Within DFT (r2SCAN), an Al-on-Ni substitution (AlNi) (6-fold site) in hexagonal ScNi$_{5}$ [P6/mmm, hexagonal] (with 3.33% aluminum) is found to have a unit-cell parameter a of 4.722 angstrom, a length of lattice vector c of 3.917 angstrom, an average distance from the dopant site to its 6 nearest neighbors of 2.411 angstrom and a volume change per atom of 0.759 %.

Within DFT (r2SCAN), tetragonal ZnO [I4cm, tetragonal] is found to have a unit-cell parameter a of 6.388 angstrom and a length of lattice vector c of 5.189 angstrom.

Within DFT (r2SCAN), Ag substituting for Zn (site 1 of 2) in MgZn3Se4 [I-42m] (1 in 12) is found to have a unit-cell parameter a of 5.712 angstrom, a length of lattice vector c of 11.68 angstrom, an average distance from the dopant site to its 4 nearest neighbors of 2.601 angstrom and a volume change per atom of 0.882 %.

Within DFT (r2SCAN), rhombohedral CuIrS$_{2}$ [R-3m, rhombohedral] is found to have a unit-cell parameter a of 3.587 angstrom, a length of lattice vector c of 19.81 angstrom, a volumetric mass density of 7.220 g/cm³, an average nearest-neighbor distance of 2.197 angstrom and a shortest interatomic distance d$_{min}$ of 2.137 angstrom.

Within DFT (r2SCAN), an Ag-on-Fe substitution (AgFe) in L21 FeCo$_{2}$Ge (site fraction 1/8) is found to have a unit-cell parameter a of 5.714 angstrom, an average distance from the dopant site to its 8 nearest neighbors of 2.581 angstrom and a volume change per atom of 0.566 %.

Within r²SCAN+rVV10, an In-on-W substitution (InW) (site 2 of 2) in trigonal TaNbW$_{2}$Se$_{8}$ [P3m1, trigonal] (site fraction 1/8) is found to have a unit-cell parameter a of 3.418 angstrom, a length of lattice vector c of 25.95 angstrom, an average distance from the dopant site to its 6 nearest neighbors of 2.678 angstrom and a volume change per atom of 1.981 %.

Within DFT (r2SCAN), an O-on-N substitution (ON) in cubic Zn$_{4}$P$_{6}$N$_{12}$Se [I-43m, cubic] (site fraction 1/24) is found to have a unit-cell parameter a of 8.257 angstrom, an average distance from the dopant site to its 2 nearest neighbors of 1.656 angstrom and a volume change per atom of 1.141 %.

orthorhombic SmSeO$_{3}$Cl [Pnma, orthorhombic] was studied in DFT (PBEsol), where its unit-cell parameter a equals 7.210 angstrom, its lattice parameter b equals 7.103 angstrom and its length of lattice vector c equals 8.940 angstrom. Measurements on it find a = 7.3, b = 7.079, c = 8.956 Å (on the paper's own axes).

Within DFT (r2SCAN), a Ti-on-Zr substitution (TiZr) in full-Heusler ZrNi$_{2}$In (site fraction 1/8) is found to have a unit-cell parameter a of 6.248 angstrom, an average distance from the dopant site to its 8 nearest neighbors of 2.611 angstrom and a volume change per atom of -1.105 %.

orthorhombic Zr$_{5}$Ti$_{3}$N$_{4}$ [Pmm2, orthorhombic] was studied in DFT (r2SCAN), where its unit-cell parameter a equals 3.209 angstrom, its lattice parameter b equals 7.379 angstrom and its length of lattice vector c equals 7.500 angstrom.

Within rVV10, trigonal Nb$_{2}$MoSe$_{2}$Te$_{4}$ [P3m1, trigonal] is found to have a unit-cell parameter a of 3.585 angstrom and a length of lattice vector c of 21.39 angstrom.

Within DFT (r2SCAN), trigonal Y$_{2}$RhGa$_{6}$ [P-3, trigonal] is found to have a unit-cell parameter a of 5.778 angstrom and a length of lattice vector c of 5.672 angstrom.

MgCo6Zn6 [C2/m] was studied in DFT (PBEsol), where its unit-cell parameter a equals 9.606 angstrom, its lattice parameter b equals 8.302 angstrom and its length of lattice vector c equals 4.810 angstrom.

Within DFT (PBEsol), a (101)-oriented film of CdO (with a thickness of about 10 Å) is found to have a unit-cell parameter a of 6.656 angstrom, a lattice parameter b of 6.656 angstrom, an average nearest-neighbor distance of 2.073 angstrom and an out-of-plane distance between the outermost atoms of 8.716 angstrom.

An Al-on-Zn substitution (AlZn) (site 3 of 5) in monoclinic Hg$_{2}$Zn$_{5}$Te$_{7}$ [Cm, monoclinic] (with 20% aluminum) was studied in DFT (r2SCAN), where its unit-cell parameter a equals 14.66 angstrom, its lattice parameter b equals 4.510 angstrom, its length of lattice vector c equals 13.30 angstrom, its average distance from the dopant site to its 4 nearest neighbors equals 2.675 angstrom and its volume change per atom equals 2.886 %.

Within DFT (r2SCAN), monoclinic BaSnZnSb$_{2}$ [Cc, monoclinic] is found to have a unit-cell parameter a of 4.751 angstrom, a lattice parameter b of 17.87 angstrom and a length of lattice vector c of 7.489 angstrom.

Hf2S [P63/mmc] was studied in DFT (r2SCAN), where its unit-cell parameter a equals 3.375 angstrom and its length of lattice vector c equals 11.71 angstrom. As measured, it has a = 3.37, c = 11.79 Å (X-ray diffraction).

BaCu2In [R-3m] was studied in DFT (r2SCAN), where its unit-cell parameter a equals 4.520 angstrom and its length of lattice vector c equals 17.06 angstrom.

Within DFT (r2SCAN), monoclinic Cd$_{3}$Zn$_{5}$S$_{5}$Se$_{3}$ [Cm, monoclinic] is found to have a unit-cell parameter a of 27.17 angstrom, a lattice parameter b of 3.975 angstrom and a length of lattice vector c of 6.970 angstrom.

monoclinic HfZrTiPd$_{2}$Ni$_{2}$As$_{4}$ [Pm, monoclinic] was studied in DFT (r2SCAN), where its unit-cell parameter a equals 6.449 angstrom, its lattice parameter b equals 3.819 angstrom and its length of lattice vector c equals 7.371 angstrom.

Within DFT (PBEsol), tetragonal Au$_{7}$AgIn$_{2}$Sb$_{2}$ [I4/mmm, tetragonal] is found to have a unit-cell parameter a of 3.971 angstrom and a length of lattice vector c of 33.04 angstrom.

Within DFT (r2SCAN), tetragonal Zr$_{8}$CN$_{7}$ [P4/mmm, tetragonal] is found to have a unit-cell parameter a of 4.601 angstrom and a length of lattice vector c of 9.210 angstrom.

Within DFT (r2SCAN), Ti6CO2 [P-31m] is found to have a unit-cell parameter a of 5.192 angstrom and a length of lattice vector c of 4.792 angstrom.

monoclinic CaBiBS$_{4}$ [C2/m, monoclinic] was studied in HSE06+D3, where its unit-cell parameter a equals 12.98 angstrom, its lattice parameter b equals 6.126 angstrom, its length of lattice vector c equals 8.602 angstrom, its volumetric mass density equals 3.941 g/cm³, its average nearest-neighbor distance equals 2.143 angstrom and its lattice angle β of the conventional cell equals 107.0 °.

A Co-on-Pd substitution (CoPd) in cubic PdSe$_{2}$ [Pa-3, cubic] (with 12.5% cobalt) was studied in rev-vdW-DF2, where its unit-cell parameter a equals 6.172 angstrom, its average distance from the dopant site to its 6 nearest neighbors equals 2.421 angstrom and its volume change per atom equals -2.608 %.

Sn2PtS4Se2 [Cm] was studied in HSE06+D3, where its unit-cell parameter a equals 18.89 angstrom, its lattice parameter b equals 3.658 angstrom, its length of lattice vector c equals 5.988 angstrom, its volumetric mass density equals 5.768 g/cm³, its average nearest-neighbor distance equals 2.484 angstrom and its lattice angle β of the conventional cell equals 90.86 °.

Within DFT (r2SCAN), a Sb-on-Si substitution (SbSi) (8-fold site) in tetragonal Sc$_{2}$Pt$_{4}$AlSi$_{3}$ [P-4m2, tetragonal] (site fraction 1/12) is found to have a unit-cell parameter a of 3.936 angstrom, a length of lattice vector c of 10.72 angstrom, an average distance from the dopant site to its 8 nearest neighbors of 2.745 angstrom and a volume change per atom of 1.462 %.

A (100)-oriented film of TlInSe (approximately 11 Å thick, indexed in the unit cell of the ordered structure) was studied in DFT (PBEsol), where its unit-cell parameter a equals 4.194 angstrom, its lattice parameter b equals 7.595 angstrom, its average nearest-neighbor distance equals 2.927 angstrom and its out-of-plane distance between the outermost atoms equals 8.750 angstrom.

A Mg-on-Tl substitution (MgTl) in orthorhombic Tl$_{2}$Pd$_{3}$Se$_{4}$ [Fmmm, orthorhombic] (site fraction 1/8) was studied in DFT (r2SCAN), where its unit-cell parameter a equals 6.196 angstrom, its average distance from the dopant site to its 15 nearest neighbors equals 3.495 angstrom and its volume change per atom equals -0.327 %.

SrMg2H6 [P4/mmm] was studied in DFT (r2SCAN), where its unit-cell parameter a equals 3.782 angstrom and its length of lattice vector c equals 7.983 angstrom.

Within DFT (r2SCAN), a S-on-O substitution (SO) (3-fold site) in orthorhombic SnSiO$_{4}$ [Cmmm, orthorhombic] (site fraction 1/16) is found to have a unit-cell parameter a of 6.109 angstrom, a lattice parameter b of 6.707 angstrom, a length of lattice vector c of 3.161 angstrom, an average nearest-neighbor distance at the doped site of 2.143 angstrom and a volume change per atom of 9.541 %.

A Cr-on-Au substitution (CrAu) in beta-Ti$_{3}$Au (site fraction 1/8) was studied in DFT (r2SCAN), where its unit-cell parameter a equals 5.073 angstrom, its average distance from the dopant site to its 12 nearest neighbors equals 2.769 angstrom and its volume change per atom equals -0.661 %.